Q: What does r²SCAN give for Rb₂SeO₂F₄ [I4/m, no. 87] (in the Rb₂TeO₂F₄ lattice)?
A: The calculated bandgap is 3.85 eV.

Q: What does LDA give for CdAl₂SeTe₃ [P1, no. 1]?
A: The cell volume per atom is 29.4 Å³/atom.

Q: What does PET-OMAD-S (machine-learned potential) give for Ag₂Al [Cmcm, no. 63]?
A: The cell volume per atom is 16.0 Å³/atom.

Task: estimate the r²SCAN result for BaMnCoP₂ [I4̄m2, no. 119] (remark: without LO-TO splitting).
Answer: highest phonon wavenumber at q = 0 (without LO–TO splitting) 430 cm-1

Task: estimate the HSE result for Li3VO4 [P-43m].
Answer: calculated Eg (direct) 5.515 eV
Experimentally, Li3VO4 (Pmn21) has an optical gap of 3.87 eV (single crystal, UV-visible transmission edge).

Q: What does GGA-PBEsol give for MgHgZn₂Te₄ [P4̄m2, no. 115]?
A: The bulk modulus B is 44 GPa.

Task: estimate the PBEsol on HSE06 bands + SOC result for BeZnSe₂ [P4̄m2, no. 115] (-2% [001] uniaxial strain).
Answer: one-third of the trace of the electron mobility tensor at 300 K 221.2 cm2/V·s, electron mobility parallel to the applied stress at 300 K 155.5 cm2/V·s, mean electron mobility transverse to the applied stress at 300 K 254.0 cm2/V·s, p-type carrier mobility at 300 K (orientational average) 111.7 cm2/V·s, hole mobility parallel to the applied stress at 300 K 93.16 cm2/V·s and 300 K mobility of holes averaged over directions perpendicular to the stress 120.9 cm2/V·s

Q: What does GGA-PBEsol give for MgHgSi₂P₄ [I4̄, no. 82]?
A: The bulk modulus B is 81 GPa.

Q: What does LDA+SOC give for K₂MgZnAs₂ [P4̄m2, no. 115]?
A: The calculated Eg (direct) is 0.356 eV.

Q: What does HSE give for Ag₂HgBr₂I₂ [P1, no. 1]?
A: The calculated bandgap is 2.29 eV.

Q: What does r²SCAN give for InGaY2N4 [R3m] (+3.6% uniaxial strain along [11-20], other dimensions held) (remark: doubtful)?
A: The mean high-frequency relative permittivity is 7.054 and the orientationally averaged refractive index in the long-wavelength limit is 2.656.

Task: estimate the r²SCAN result for CoNi₂ [I4/mmm, no. 139].
Answer: net magnetization 1.08 μB/atom

Task: estimate the GGA-PBEsol result for hexagonal diamond silicon [P6₃/mmc, no. 194].
Answer: cell volume per atom 20.1 Å³/atom
As measured, Si (Fd-3m) has a volume of 20.02 Å³/atom (diffraction).

Q: What does GGA-PBEsol give for ScB₃N₄ [P4̄m2, no. 115]?
A: The lowest zone-center optical phonon frequency (negative if imaginary) is 69.62 cm-1.

Task: estimate the Tersoff (force field) result for Ge₅Si₃ [R3m, no. 160] (+1.2% [112̄0] uniaxial strain).
Answer: cell volume per atom 21.8 Å³/atom

Task: estimate the HISS result for CoInSi [P2₁/m, no. 11] ((010) in-plane biaxial strain of +3%).
Answer: N(E) within ~0.2 eV of EF 0.382 states/eV per atom, strain-induced change in total energy 17.49 meV per atom and average in-plane stress (tensile positive) 5.914 GPa

Task: estimate the rVV10 result for C₃BrN [P2₁/m, no. 11] (remark: doubtful: it relaxed to a cell whose proportions differ from the given one's by over 8%).
Answer: calculated Eg (direct) 3.370 eV

Q: What does HSE06+D3 give for Bi₂OS₂ [P4/nmm, no. 129] (+2.25% [001]/[100] shear strain)?
A: The mean distance to the closest neighbouring atom is 2.473 Å, the minimum first-shell coordination distance d_min of O is 2.321 Å and the maximum distance from O to its first-shell neighbors is 2.333 Å.

Task: estimate the SCAN result for Ga₃AlSbAs₃ [Pmm2, no. 25].
Answer: calculated Eg (direct) 0.585 eV

Q: What does r2SCAN+rVV10 give for Ca₃Ni₂O₅ [Immm, no. 71]?
A: The cell volume per atom is 11.6 Å³/atom.

Q: What does HSE give for CsK2OCl [P4/mbm] (on the lattice of RbK2OCl)?
A: The calculated bandgap is 1.85 eV.

Q: What does HISS give for Ca₂Pd₂Sn [Immm, no. 71]?
A: The cell volume per atom is 23.2 Å³/atom.

Q: What does GGA-PBEsol give for KYS2 [P-3m1] (remark: without LO-TO splitting)?
A: The highest phonon wavenumber at q = 0 (without LO–TO splitting) is 271 cm-1.

Q: What does HSE give for BeAg₂SnTe₃Se [P1, no. 1]?
A: The density is 5.798 g/cm3, the mean distance to the closest neighbouring atom is 2.477 Å, the lattice parameter along the a axis is 6.228 Å, the unit-cell edge length b is 6.311 Å, the length of lattice vector c is 7.302 Å and the average distance from Se to the nearest atom is 2.229 Å.

Q: What does r²SCAN give for Cu₃In₄ [R3̄m, no. 166]?
A: The N(E) within ~0.2 eV of EF is 0.304 states/eV per atom.

Task: estimate the GGA-PBEsol result for 3R-copper(I) aluminate.
Answer: bulk modulus B 182 GPa
In experiments on CuAlO2 (R-3m), the bulk modulus is 200 GPa (high-pressure X-ray diffraction).

Q: What does MS-PBEl give for GeTe₃ [P4/mmm, no. 123] (remark: doubtful)?
A: The N(E) within ~0.2 eV of EF is 0.395 states/eV per atom and the mean carrier speed at the Fermi energy is 11.02 10⁵ m/s.

Task: estimate the HSE result for zinc telluride [P6₃/mmc, no. 194].
Answer: calculated bandgap 0.00 eV
In experiments on ZnTe (F-43m), the band gap is 2.26 eV.

Q: What does LDA give for YScSi [P4/nmm, no. 129]?
A: The formation enthalpy is -0.70 eV/atom.

Task: estimate the HSE result for TiPdGe [F4̄3m, no. 216] ((110) in-plane biaxial strain of -1.5%).
Answer: calculated Eg (direct) 1.943 eV, strain-induced change in total energy 6.444 meV per atom and average in-plane stress (tensile positive) -4.245 GPa

Q: What does PET-OMat-S (machine-learned potential) give for Sc₃Zr₂TiCo₆ [Cmmm, no. 65] ((001) in-plane biaxial strain of +2.4%)?
A: The lowest zone-center optical phonon frequency (negative if imaginary) is 88.47 cm-1.

Task: estimate the r²SCAN result for Sr2Hg2PAs [P-6m2].
Answer: lowest zone-center optical phonon frequency (negative if imaginary) 31.10 cm-1